Simulation summary

Compound  Symmetry  Case  Functional  Remark  Result  experimental value
chalcopyrite-type LiPN2  -  -  PET-OMat-S (machine-learned potential)  -  average lattice thermal conductivity at 300 K 34.00 W/(m K); κ_L perpendicular to c at 300 K 33.55 W/(m K); c-axis component of the lattice thermal conductivity tensor at 300 K 34.90 W/(m K); directionally averaged lattice thermal conductivity at 300 K without isotope scattering 35.38 W/(m K)  -
zinc-blende ZnO  -  biaxial ε_∥ = +1.5%, (111) plane  PET-OMAD-S (machine-learned potential)  -  average lattice thermal conductivity at 300 K 51.02 W/(m K); κ_L perpendicular to c at 300 K 53.23 W/(m K); c-axis component of the lattice thermal conductivity tensor at 300 K 46.60 W/(m K); directionally averaged lattice thermal conductivity at 300 K without isotope scattering 55.77 W/(m K)  unstrained ZnO (P63mc): thermal conductivity 54 W/(m K) (single crystal, along c, 300 K); unstrained ZnO (wurtzite, P63mc): thermal conductivity 0.54 W/(cm K) (approximate value), thermal conductivity 60 W/(m K) (in the basal plane)
C  Fd-3m  -  PET-OMAD-S+D3(BJ) (machine-learned potential)  -  average lattice thermal conductivity at 300 K 2103 W/(m K); directionally averaged lattice thermal conductivity at 300 K without isotope scattering 2818 W/(m K)  thermal conductivity 2000 W/(m K) (diamond, 293 K)
Li2O  Fm-3m  3 GPa  PET-MAD-S 1.6 (machine-learned potential)  -  average lattice thermal conductivity at 300 K 34.16 W/(m K); directionally averaged lattice thermal conductivity at 300 K without isotope scattering 36.34 W/(m K)  -
rhombohedral YOF  -  -  PET-MAD-S 1.6 (machine-learned potential)  -  average lattice thermal conductivity at 300 K 6.657 W/(m K); κ_L perpendicular to c at 300 K 7.479 W/(m K); c-axis component of the lattice thermal conductivity tensor at 300 K 5.012 W/(m K); directionally averaged lattice thermal conductivity at 300 K without isotope scattering 6.657 W/(m K)  -
calcite LuBO3  R-3c  -  PET-MAD-S 1.6 (machine-learned potential)  -  average lattice thermal conductivity at 300 K 6.890 W/(m K); κ_L perpendicular to c at 300 K 6.822 W/(m K); c-axis component of the lattice thermal conductivity tensor at 300 K 7.024 W/(m K); directionally averaged lattice thermal conductivity at 300 K without isotope scattering 6.945 W/(m K)  -
GaBPSb  P3m1  -  PET-OMAD-S (machine-learned potential)  doubtful  average lattice thermal conductivity at 300 K 50.12 W/(m K); κ_L perpendicular to c at 300 K 56.28 W/(m K); c-axis component of the lattice thermal conductivity tensor at 300 K 37.81 W/(m K); directionally averaged lattice thermal conductivity at 300 K without isotope scattering 52.38 W/(m K)  -
InAl2P2As  I-4m2  biaxial ε_∥ = -3%, (001) plane  PET-OMAD-S (machine-learned potential)  -  average lattice thermal conductivity at 300 K 22.19 W/(m K); κ_L perpendicular to c at 300 K 24.91 W/(m K); directionally averaged lattice thermal conductivity at 300 K without isotope scattering 22.23 W/(m K)  -
3C-GaP  -  1.5 GPa  PBEsol  -  average lattice thermal conductivity at 300 K 111.2 W/(m K); directionally averaged lattice thermal conductivity at 300 K without isotope scattering 125.8 W/(m K)  GaP (cubic, F-43m) at ambient pressure: thermal conductivity 0.77 W/(cm K) (300 K)
Sr2PI  R-3m  -  PET-OMat-S+D3(BJ) (machine-learned potential)  -  average lattice thermal conductivity at 300 K 2.425 W/(m K); κ_L perpendicular to c at 300 K 2.733 W/(m K); c-axis component of the lattice thermal conductivity tensor at 300 K 1.807 W/(m K); directionally averaged lattice thermal conductivity at 300 K without isotope scattering 2.429 W/(m K)  -
layered alpha-LiAlO2  -  -  PET-MAD-S 1.6+D3(BJ) (machine-learned potential)  -  average lattice thermal conductivity at 300 K 28.77 W/(m K); κ_L perpendicular to c at 300 K 36.93 W/(m K); c-axis component of the lattice thermal conductivity tensor at 300 K 12.46 W/(m K); directionally averaged lattice thermal conductivity at 300 K without isotope scattering 30.35 W/(m K)  LiAlO2 (P41212): thermal conductivity 13.5 W/(m K) (300 K, experimental value quoted from Ortiz et al.)
zinc-blende BeSe  F-43m  3 GPa  PBEsol  -  average lattice thermal conductivity at 300 K 120.5 W/(m K); directionally averaged lattice thermal conductivity at 300 K without isotope scattering 286.3 W/(m K)  -
Be2SeS  P-4m2  (1+1) SL  PET-OMAD-S (machine-learned potential)  -  average lattice thermal conductivity at 300 K 86.56 W/(m K); κ_L perpendicular to c at 300 K 96.70 W/(m K); c-axis component of the lattice thermal conductivity tensor at 300 K 66.30 W/(m K); directionally averaged lattice thermal conductivity at 300 K without isotope scattering 119.0 W/(m K)  -
InAl2N3  I-4m2  biaxial ε_∥ = -1.5%, (001) plane  PET-OMat-S (machine-learned potential)  -  average lattice thermal conductivity at 300 K 88.32 W/(m K); κ_L perpendicular to c at 300 K 108.5 W/(m K); directionally averaged lattice thermal conductivity at 300 K without isotope scattering 88.88 W/(m K)  -
zinc-blende BeS  F-43m  -  PET-MAD-S 1.6 (machine-learned potential)  -  average lattice thermal conductivity at 300 K 161.6 W/(m K); directionally averaged lattice thermal conductivity at 300 K without isotope scattering 175.3 W/(m K)  -
antifluorite Li2Te  -  1.5 GPa  PET-OMat-S (machine-learned potential)  -  average lattice thermal conductivity at 300 K 9.510 W/(m K); directionally averaged lattice thermal conductivity at 300 K without isotope scattering 10.25 W/(m K)  -
zinc-blende ZnS  F-43m  -0.8% [111] uniaxial strain  PET-OMAD-S (machine-learned potential)  -  average lattice thermal conductivity at 300 K 44.12 W/(m K); κ_L perpendicular to c at 300 K 45.23 W/(m K); c-axis component of the lattice thermal conductivity tensor at 300 K 41.90 W/(m K); directionally averaged lattice thermal conductivity at 300 K without isotope scattering 51.50 W/(m K)  unstrained ZnS (F-43m): thermal conductivity 27 W/(m K) (300 K); unstrained ZnS (zincblende, F-43m): thermal conductivity 26.4 W/(m K) (273 K, natural mineral)
cubic Ca3PCl3  -  -  PET-MAD-S 1.6 (machine-learned potential)  -  average lattice thermal conductivity at 300 K 4.309 W/(m K); directionally averaged lattice thermal conductivity at 300 K without isotope scattering 4.376 W/(m K)  -
YPtSb  F-43m  at 2 GPa  PET-OMAD-S (machine-learned potential)  -  average lattice thermal conductivity at 300 K 7.460 W/(m K); directionally averaged lattice thermal conductivity at 300 K without isotope scattering 7.494 W/(m K)  -
cubic BAs  F-43m  3 GPa  PBEsol  -  average lattice thermal conductivity at 300 K 1206 W/(m K); directionally averaged lattice thermal conductivity at 300 K without isotope scattering 1379 W/(m K)  BAs (cubic, F-43m) at ambient pressure: thermal conductivity 1300 W/(m K)
RbInSe2  R-3m  -  PET-OMAD-S (machine-learned potential)  doubtful  average lattice thermal conductivity at 300 K 1.296 W/(m K); κ_L perpendicular to c at 300 K 1.383 W/(m K); c-axis component of the lattice thermal conductivity tensor at 300 K 1.121 W/(m K); directionally averaged lattice thermal conductivity at 300 K without isotope scattering 1.300 W/(m K)  -
rutile SnO2  P42/mnm  -  PET-OMat-S (machine-learned potential)  -  average lattice thermal conductivity at 300 K 34.83 W/(m K); κ_L perpendicular to c at 300 K 28.80 W/(m K); c-axis component of the lattice thermal conductivity tensor at 300 K 46.88 W/(m K); directionally averaged lattice thermal conductivity at 300 K without isotope scattering 36.66 W/(m K)  thermal conductivity 0.302 W/(cm K), or 30.2 W/(m K) (ceramic, 310.5 K, 98 wt% SnO2, bulk density 6.56 g/cm3), thermal conductivity 55 W/(m K) (rutile, in the basal plane), thermal conductivity 98 W/(m K) (along c, 300 K)
MgBe2N2  P-3m1  at 1.5 GPa  PET-MAD-S 1.6 (machine-learned potential)  -  average lattice thermal conductivity at 300 K 39.46 W/(m K); κ_L perpendicular to c at 300 K 45.48 W/(m K); c-axis component of the lattice thermal conductivity tensor at 300 K 27.41 W/(m K); directionally averaged lattice thermal conductivity at 300 K without isotope scattering 41.53 W/(m K)  -
zinc-blende InP  F-43m  +1.5% biaxial strain in the (001) plane  PET-MAD-S 1.6 (machine-learned potential)  -  average lattice thermal conductivity at 300 K 72.47 W/(m K); κ_L perpendicular to c at 300 K 73.75 W/(m K); c-axis component of the lattice thermal conductivity tensor at 300 K 69.91 W/(m K); directionally averaged lattice thermal conductivity at 300 K without isotope scattering 73.13 W/(m K)  unstrained InP (F-43m): thermal conductivity 68 W/(m K) (300 K, handbook value); unstrained InP (cubic, F-43m): thermal conductivity 70 W/(m K); unstrained InP (zincblende, F-43m): thermal conductivity 70 W/(m K) (298 K)
GaAl2N3  I4/mmm  +3% [100] uniaxial strain  PET-OMat-S (machine-learned potential)  -  average lattice thermal conductivity at 300 K 14.68 W/(m K); κ_L perpendicular to c at 300 K 15.69 W/(m K); c-axis component of the lattice thermal conductivity tensor at 300 K 12.65 W/(m K); directionally averaged lattice thermal conductivity at 300 K without isotope scattering 14.74 W/(m K)  -
delafossite CuRhO2  R-3m  -  PBEsol  doubtful  average lattice thermal conductivity at 300 K 62.70 W/(m K); κ_L perpendicular to c at 300 K 64.46 W/(m K); c-axis component of the lattice thermal conductivity tensor at 300 K 59.18 W/(m K); directionally averaged lattice thermal conductivity at 300 K without isotope scattering 64.14 W/(m K)  -
CaMg2As2  P-3m1  4 GPa  PET-OMat-S (machine-learned potential)  -  average lattice thermal conductivity at 300 K 7.639 W/(m K); κ_L perpendicular to c at 300 K 7.772 W/(m K); c-axis component of the lattice thermal conductivity tensor at 300 K 7.372 W/(m K); directionally averaged lattice thermal conductivity at 300 K without isotope scattering 7.727 W/(m K)  -
zinc-blende ZnSe  F-43m  +1% uniaxial strain along [001]  PBEsol  -  average lattice thermal conductivity at 300 K 19.30 W/(m K); κ_L perpendicular to c at 300 K 19.10 W/(m K); c-axis component of the lattice thermal conductivity tensor at 300 K 19.70 W/(m K); directionally averaged lattice thermal conductivity at 300 K without isotope scattering 20.29 W/(m K)  unstrained ZnSe (F-43m): thermal conductivity 0.19 W/(cm K), or 19 W/(m K) (298 K), thermal conductivity 0.19 W/(cm K) (300 K, lattice part)
CaCN2  R-3m  +3% uniaxial strain along [0001]  PET-OMat-S (machine-learned potential)  -  average lattice thermal conductivity at 300 K 13.13 W/(m K); κ_L perpendicular to c at 300 K 12.57 W/(m K); c-axis component of the lattice thermal conductivity tensor at 300 K 14.26 W/(m K); directionally averaged lattice thermal conductivity at 300 K without isotope scattering 13.34 W/(m K)  -
SrCaO2  P4/mmm  -  PBEsol  -  average lattice thermal conductivity at 300 K 5.790 W/(m K); κ_L perpendicular to c at 300 K 5.944 W/(m K); c-axis component of the lattice thermal conductivity tensor at 300 K 5.482 W/(m K); directionally averaged lattice thermal conductivity at 300 K without isotope scattering 5.810 W/(m K)  -
wurtzite GaN  P63mc  at 8 GPa  PET-MAD-S 1.6 (machine-learned potential)  -  average lattice thermal conductivity at 300 K 264.9 W/(m K); κ_L perpendicular to c at 300 K 259.1 W/(m K); c-axis component of the lattice thermal conductivity tensor at 300 K 276.6 W/(m K); directionally averaged lattice thermal conductivity at 300 K without isotope scattering 356.3 W/(m K)  GaN (P63mc): thermal conductivity 2.2 W/(cm K) (n-type), thermal conductivity 2 W/(cm K) (single crystal, 1e+18 carriers per cm³, in the basal plane, 298 K, n-type, laser flash), thermal conductivity 2 W/(cm K) (single crystal, 1e+18 carriers per cm³, along c, 298 K, n-type, laser flash)
c-Si  -  1.5 GPa  PET-MAD-S 1.6 (machine-learned potential)  -  average lattice thermal conductivity at 300 K 163.7 W/(m K); directionally averaged lattice thermal conductivity at 300 K without isotope scattering 173.8 W/(m K)  Si (Fd-3m) at ambient pressure: thermal conductivity 150 W/(m K) (bulk)